Computed values

According to PBE, rhombohedral CdMnTe₂ (R3m, #160) (remark: not the ground state) has a computed band gap of 0.40 eV. As measured, CdMnTe2 (alloy, F-43m) has a band gap of 2.2 eV (293 K, optical absorption edge). According to r²SCAN+D3(BJ)-ATM, tetragonal CdHg₃Te₄ (P4̄m2, #115) has a computed band gap of 0.00 eV. According to HSE06, orthorhombic As₂Ga₃P (Imm2, #44) has a computed band gap of 1.90 eV. According to LDA, trigonal Mo₂S₃Te (P3m1, #156) ((0001)-plane biaxial strain: -4.5%) has a computed band gap of 0.41 eV. At the RPBE level, rock-salt ClLi (Fm3̄m, #225) shows a computed band gap of 6.12 eV. Experiment gives it a band gap of 9.4 eV (NaCl structure). According to PBE0@PBE, Pb2ZrSnO6 (R3m) (+0.8% biaxial strain in the (0001) plane) (remark: doubtful: the step to a band edge, which was taken from another method's bands, may not hold here) has a computed band gap of 5.07 eV. According to HSE06@PBE, monoclinic PtS₄Zr (P2/m, #10) has a computed band gap of 1.23 eV. According to r2SCAN, TaMoS2Se2 (Pm) has a computed band gap of 0.00 eV. According to PBEsol, TaSiC2 (R3m) has a computed band gap of 0.00 eV. According to HSE06@PBE, rhombohedral GeN₈Si₅ (R3̄m, #166) has a computed band gap of 3.75 eV. At the LDA level, monoclinic InN₅Sc₄ (C2/m, #12) shows a computed band gap of 0.63 eV. At the r2SCAN level, thorutite (O₆ThTi₂) (+3% axial strain in the [001] direction) shows a computed band gap of 3.42 eV. At the r²SCAN0 level, orthorhombic CoMgO₂ (Pmc2₁, #26) shows a computed band gap of 4.07 eV. At the AM05 level, ScInAlN3 (P3m1) shows a computed band gap of 1.62 eV. At the r2SCAN level, tetragonal InSe (I4/mcm, #140) (fixed InTe cell) shows a computed band gap of 0.74 eV. Experiment gives unstrained InSe (rhombohedral, R3m) a band gap of 1.32 eV (indirect). According to LDA (VWN), rhombohedral SSeZn₂ (R3̄m, #166) has a computed band gap of 0.00 eV. According to PBE0@PBE, trigonal Cd₄SeTe₃ (P3m1, #156) ((0001)-plane biaxial strain: -1%) has a computed band gap of 1.66 eV. At the PBEsol level, tetragonal As₂FeKNi (I4̄m2, #119) shows a computed band gap of 0.00 eV. At the PBEsol+SOC level, rhombohedral BaNi₂Sb₂Ti (R3m, #160) (+2% axial strain in the [0001] direction) shows a computed band gap of 0.00 eV. According to HSE06, h-BN (P63/mmc) has a computed band gap of 4.79 eV. As measured, it has a band gap of 5.97 eV (hexagonal, single crystal). According to PBEsol, monoclinic O₉Pb₃SnTi₂ (Pm, #6) has a computed band gap of 2.14 eV. At the rev-vdW-DF2 level, trigonal C₅HfSi₅Sn (P3m1, #156) shows a computed band gap of 0.00 eV. According to SCAN, orthorhombic N₂OTaTi (Fmmm, #69) has a computed band gap of 0.00 eV. At the r2SCAN level, Sn3SiGe4 (Cm) (+1% biaxial strain in the (001) plane) shows a computed band gap of 0.00 eV. At the PBE level, hexagonal AlC₂GeSc₄ (P6̄m2, #187) (uniaxially strained by +3% along [0001], zero transverse strain) shows a computed band gap of 0.00 eV. According to r²SCAN+rVV10, tetragonal InSb (P4/mmm, #123) (fixed BiSb cell) has a computed band gap of 0.00 eV. When unstrained InSb (cubic, F-43m) is measured, the band gap is 0.18 eV (300 K). At the PBE level, tetragonal GeNi₃Pt₃Si₂ (I4̄m2, #119) ((001)-plane biaxial strain: +1.5%) shows a computed band gap of 0.00 eV. At the r2SCAN level, trigonal C₄Hf₃Ti₃ (P3m1, #156) (under 16 GPa pressure) shows a computed band gap of 0.00 eV. At the GW (G₀W₀@PBE) level, hexagonal Ga₂SeTe (P6̄m2, #187) (under 2 GPa pressure) (remark: doubtful: the step to a band edge, which was taken from another method's bands, may not hold here) shows a computed band gap of 0.71 eV. As measured, GaTe0.5Se0.5 (alloy, monoclinic, C2/m) has a band gap of 1.8 eV (nanostructure, photoluminescence). At the PBE level, BiGaO3 (P63/mmc) (remark: doubtful) shows a computed band gap of 1.46 eV. At the r²SCAN+rVV10 level, GaSc3O6 (R3) (+1% biaxial strain in the (0001) plane) shows a computed band gap of 4.73 eV. At the GLLB-SC level, a sheet of WSSe (+1% biaxial strain in its plane) shows a computed band gap of 2.20 eV.